Simulation summary

* MoReS4 (P-3m1), at 2 GPa: PBE+D3(BJ) atomic volume 16.5 Å³ per atom
* KBe2BO3H2 (R32), with the lattice vectors of KBe2BO3F2: DFT-PBE calculated direct band gap 4.956 eV
* K3As5O9 (P31m): SevenNet-l3i5 (machine-learned potential) lowest zone-centre optic mode frequency (negative when imaginary) 42.12 1/cm
* CdI2 (cadmium iodide) (R-3m): PBE+D3(BJ) formation energy per atom -0.86 eV atom⁻¹ [measured: CdI2 (hexagonal): formation enthalpy -203.3 kJ/mol (298 K)]
* In3Ga3AlSb7 (R3m), -1% axial strain in the [0001] direction: LAK energy difference ΔE with respect to the unstrained lattice 0.921 meV/atom, uniaxial stress (+ tensile, − compressive) -0.850 GPa
* Y3Cu2 (P63/m), biaxial ε∥ = +3%, (11-20) plane: PET-OMat-S (machine-learned potential) energy difference ΔE with respect to the unstrained lattice 8.183 meV/atom, direction-averaged in-plane stress σip (positive for tension) 1.772 GPa
* YAlO3 (R-3), at 4.5 GPa: PET-OMat-S (machine-learned potential) atomic volume 11.2 Å³ per atom [measured: YAlO3 (P63/mmc) at ambient pressure: volume 12.34 Å³/atom (diffraction)]
* GdRh2As2 (P4/nmm): PBE+U atomic volume 18.1 Å³ per atom
* MgGeN2 (magnesium germanium nitride) (R-3m): revTPSS orientationally averaged effective hole mass (harmonic average) 0.963 m_0
* BaO2 (barium peroxide) (Cmcm): hybrid DFT (HSE06) calculated direct band gap 4.173 eV
* GeSiO3, nanosheet: DFT-PBE EA 1.53 eV
* LiBSe2 (Cm), at 15 GPa: PBE0 calculated band-gap energy 0.00 eV
* NiAs-type iron(II) selenide: PET-OMat-S (machine-learned potential) (remark: without LO-TO splitting) ω_max(Γ) 185 1/cm
* NbWS4 (P-6m2), +1% uniaxial strain along [11-20]: PBE+D3(BJ) average transverse strain -0.181 %
* RuVO4 (P21/c): DFT-PBEsol unit-cell edge length a 4.786 Å, lattice parameter b 4.768 Å, lattice constant c 4.778 Å, crystal density 6.580 g/cm^3, mean distance to the closest neighbouring atom 1.929 Å, β (conventional cell) 90.47 °
* HfTi3NbN5 (I4mm): rev-vdW-DF2 (remark: doubtful: it includes the strain energy of another functional's geometry) formation energy per atom -1.79 eV atom⁻¹
* NaLiLa2Se4 (P4/mmm): DFT-PBE atomic volume 27.5 Å³ per atom
* Ta2NbC3 (P-3m1): MACE-MPA-0 (machine-learned potential) lowest zone-centre optic mode frequency (negative when imaginary) 89.76 1/cm
* GeI2, sheet: HSE06@PBE calculated band-gap energy 2.80 eV
* Cd (Fm-3m), at 8 GPa: PBEsol+D3(BJ) near-Fermi-level density of states (DOS, window half-width ≈ 0.2 eV) 0.342 states/eV per atom, modulus of rigidity (Hill average) 11.30 GPa, Hill Young's modulus EH 32.85 GPa, c11 159.1 GPa, c12 97.82 GPa, c44 4.91 GPa [measured: Cd (P63/mmc) at ambient pressure: Young's modulus 62 GPa (polycrystal, 298 K); Cd (hexagonal, P63/mmc) at ambient pressure: shear modulus 24 GPa]
* Al3As2Sb (P3m1): DFT-PBE (remark: without LO-TO splitting) ω_max(Γ) 358 1/cm
* GeSi2O6 (C222), +2.25% biaxial strain in the (001) plane: HSE06@PBE calculated direct band gap 6.417 eV
* Sr2ZrSnO6 (P4/mmm): DFT-PBEsol unit-cell edge length a 5.781 Å, lattice constant c 4.118 Å, crystal density 5.806 g/cm^3, mean distance to the closest neighbouring atom 2.212 Å
* VSeTe (P-6m2), with the lattice vectors of MoSeTe: DFT-PBEsol total magnetic moment per atom 0.29 μB/atom